Calculated properties

At the DFT (r2SCAN) level, tetragonal Ru<sub>2</sub>Al<sub>3</sub> (I4/mmm, no. 139) (-2% axial strain in the [100] direction) (remark: without LO-TO splitting) shows a top zone-centre optical mode of 413 cm-1. At the PET-OMAD-S (machine-learned potential) level, high-cristobalite AlPO<sub>4</sub> shows a mean atomic volume of 18 A^3/atom. Measurements on AlPO4 (P3221) find a volume of 12.88 Å³/atom (298 K, diffraction). At the DFT (r2SCAN) level, monoclinic MoV<sub>2</sub>N (C2/m, no. 12) shows an electron-phonon coupling parameter of 0.669 and an electronic mean free path at room temperature of 3.366 nm. According to hybrid DFT (HSE06), Fe5As (Cmmm) (remark: doubtful: it relaxed to a cell whose proportions differ from the given one's by over 8%) has a mean atomic volume of 13 A^3/atom. According to Stillinger-Weber (force field), rhombohedral ordered Zn<sub>0.8</sub>Hg<sub>0.2</sub>Te (R3m, no. 160) has an elastic stiffness constant C<sub>44</sub> of 16.23 GPa, an isotropic Poisson ratio (VRH) of 0.333, a longitudinal wave velocity of the polycrystalline aggregate of 3.464 km s⁻¹, a S-wave velocity of the polycrystalline material of 1.735 km s⁻¹ and a Θ<sub>D</sub> (elastic) of 187.8 K. At the DFT (PBEsol) level, HfSn2GeO8 (P2/m) shows a compression modulus of 209 GPa. At the rev-vdW-DF2 level, rock-salt ZrC (Fm-3m) (remark: without LO-TO splitting) shows a top zone-centre optical mode of 430 cm-1. In experiments on it, the zone-centre TO phonon is 13 THz (zone-centre optical mode, TO and LO not distinguished). At the hybrid DFT (HSE06) level, trigonal CdZn<sub>2</sub>S<sub>3</sub> (P3m1, no. 156) (at 1.5 GPa) shows a lattice constant a of 3.904 Å, a c-axis lattice parameter of 9.668 Å, a mass density of 4.416 g/cm³, an average nearest-neighbour interatomic distance of 2.360 Å and a ⟨d⟩ from the S site to its 4 NNs of 2.402 Å. According to hybrid DFT (HSE06), Tl3TaS4 (I-43m) has a computed minimum direct energy gap of 3.424 eV. In experiments on it, the optical gap is 2.6 eV (optical transmittance edge). According to hybrid DFT (HSE06), monoclinic RbHS (P2<sub>1</sub>/m, no. 11) (biaxially strained by +1.5% in the (010) plane, cell otherwise fixed) has a computed minimum direct energy gap of 4.168 eV. According to DFT (PBEsol), In2SnTeO8 (Cmmm) (remark: without LO-TO splitting) has a top zone-centre optical mode of 729 cm-1. According to DFT (PBEsol), SrPbFeBiO6 (F-43m) (remark: not the ground state; without LO-TO splitting) has a top zone-centre optical mode of 609 cm-1. At the DFT (r2SCAN) level, Tl2Au2Se3S (Amm2) (+2.4% uniaxial strain along [010]) shows a density of states N(E) averaged over approximately E<sub>F</sub> ± 0.2 eV of 0.041 states/eV per atom, an E(ε) − E(0) of 1.262 meV/atom and a uniaxial normal stress (compression negative) of 0.623 GPa. At the DFT-LDA level, hexagonal CoSi<sub>2</sub>Al<sub>6</sub> (P-62m, no. 189) shows a formation energy per atom of -0.2 eV per atom. At the DFT (r2SCAN) level, hexagonal MgTi<sub>5</sub> (P-6m2, no. 187) (at 10 GPa) (remark: without LO-TO splitting) shows a top zone-centre optical mode of 322 cm-1. At the DFT (PBEsol) level, tetragonal NiSiP<sub>2</sub> (P-4m2, no. 115) shows an elastic stiffness constant C<sub>13</sub> of 107.7 GPa, an elastic stiffness constant C<sub>33</sub> of 194.1 GPa, an elastic stiffness constant C<sub>44</sub> of 50.82 GPa, a direction-averaged Drude plasma frequency of 4.404 eV, an in-plane Drude plasma frequency of 4.642 eV and a c-axis unscreened plasma energy of 3.884 eV. At the r²SCAN+D4 level, monoclinic Sr<sub>2</sub>AgAuO<sub>4</sub> (C2/m, no. 12) shows a mean atomic volume of 15 A^3/atom. According to DFT (PBEsol), monoclinic MgCuGaSe<sub>3</sub> (Cm, no. 8) has a compression modulus of 61 GPa. According to DFT (PBEsol), hexagonal BaNi (P6<sub>3</sub>/mmc, no. 194) has a mean atomic volume of 26 A^3/atom. At the HSEsol level, cubic LiAgSe (F-43m, no. 216) shows a computed minimum direct energy gap of 1.132 eV. According to DFT (PBEsol), tetragonal FeMn<sub>4</sub> (I4/m, no. 87) has a density of states N(E) averaged over approximately E<sub>F</sub> ± 0.4 eV of 1.236 states/eV per atom and a largest on-site spin moment of 1.339 μB. At the hybrid DFT (HSE06) level, tetragonal InAlAsBi (P-4m2, no. 115) shows a computed E<sub>gap</sub> of 0.0 eV. At the DFT-LDA level, monoclinic ZnAsS<sub>3</sub> (C2/m, no. 12) shows a mean atomic volume of 20 A^3/atom. According to r²SCAN+SOC, monoclinic GaIn<sub>2</sub>B<sub>2</sub>As<sub>5</sub> (Cm, no. 8) (remark: doubtful: it includes the strain energy of another functional's geometry) has a ΔE<sub>mix</sub> vs. Cm GaB<sub>4</sub>As<sub>5</sub> and Cm GaIn<sub>4</sub>As<sub>5</sub> of 180.8 meV/atom. According to PET-MAD-S 1.6 (machine-learned potential), monoclinic NbNiPt (C2/c, no. 15) (biaxially strained by +4.5% in the (001) plane, cell otherwise fixed) has an E(ε) − E(0) of 82.24 meV/atom and an average in-plane stress (tensile positive) of 17.99 GPa. At the hybrid DFT (HSE06) level, orthorhombic Mg<sub>3</sub>Se<sub>2</sub>Te (Imm2, no. 44) shows a lowest optical-branch frequency at the BZ center (negative for an imaginary mode) of 62.47 cm-1. At the r²SCAN+SOC level, orthorhombic CoBiS (Pmn2<sub>1</sub>, no. 31) shows a density of states N(E) averaged over approximately E<sub>F</sub> ± 0.2 eV of 0.299 states/eV per atom. At the DFT (PBEsol) level, cubic barium hexafluorostannate (Fm-3m, no. 225) (+1.6% (001) biaxial strain) (remark: without LO-TO splitting) shows a top zone-centre optical mode of 567 cm-1. According to DFT (r2SCAN), trigonal BaTiNb<sub>2</sub>O<sub>8</sub> (P-3m1, no. 164) (-3% axial strain in the [11-20] direction) (remark: without LO-TO splitting) has a top zone-centre optical mode of 974 cm-1. At the DFT-LDA level, orthorhombic Sc<sub>2</sub>S<sub>3</sub> (Immm, no. 71) shows a mean atomic volume of 20 A^3/atom. At the DFT (PBEsol) level, monoclinic MgPbSn<sub>4</sub>Se<sub>3</sub>S<sub>3</sub> (P2/m, no. 10) shows an average bond length from Se to its 6 closest atoms of 2.910 Å and an average bond length from S to its 6 closest atoms of 2.911 Å. At the HSE06+BSE level, Ba2LuSbO6 (Fm-3m) shows an index of refraction n at a wavelength of 589 nm accounting for electron-hole attraction of 2.040.